Calculated properties

Measurements on unstrained FeGe2 (I4/mcm) find a band gap of 0 eV (metallic, no gap). When FeGe<sub>2</sub> in I4/mcm ((110) in-plane biaxial strain of +2.4%) is calculated with PBEsol+SOC, the calculated energy band gap is 0.00 eV.

We ran GGA-PBEsol on CaY<sub>2</sub>Pt<sub>3</sub> in P4/mmm (in the CaSc<sub>2</sub>Pt<sub>3</sub> lattice) and found that its calculated energy band gap is 0.00 eV.